Calculated properties

crystal  space group  case  experiment  functional  calculated lowest direct band-gap energy E_dir [eV]
beta-zirconium molybdate  -  +3% biaxial strain in the (010) plane, other dimensions held  -  HSE06@PBE  4.631
Sc3In2Al3N8  C2/m  C2/m order with 67% unlike pairs  -  PBEsol  1.568
rocksalt potassium bromide  #225  at 2 GPa  KBr (Fm-3m) at ambient pressure: band gap 7.4 eV  B3LYP  6.205
ordered KTa0.5Nb0.5O3  #160  +3% biaxial strain in the (0001) plane  -  HSE06  3.850
ordered Sc0.5Al0.5BN2  #156  -  -  r²SCAN+rVV10  2.624
lead indium niobate (Pb2InNbO6)  #38  +2% biaxial strain in the (100) plane, other dimensions held  -  mBJ  3.735
LiBiBr4  -  sheet, -0.5% biaxial strain in its plane  -  PBEsol  2.702
SZO (SrZrO3)  #74  +2.4% shear strain between [010] and [001]  -  HSE06@PBE  5.637
cubic cesium lead bromide  #221  +1.5% biaxial strain in the (001) plane  -  PBEsol  1.305
ordered W0.75Mo0.25S2  #25  -1.2% biaxial strain in the (010) plane  W0.75Mo0.25S2 (alloy, P63/mmc): band gap 2.27 eV (1 layer, 300 K, scanning tunnelling spectroscopy)  HSE06@PBE  1.860
MgCdZnO3  #8  -  -  PBEsol+D3(BJ)  0.801
BaS2  C2/c  +4.5% shear strain between [100] and [010]  -  PBE  1.562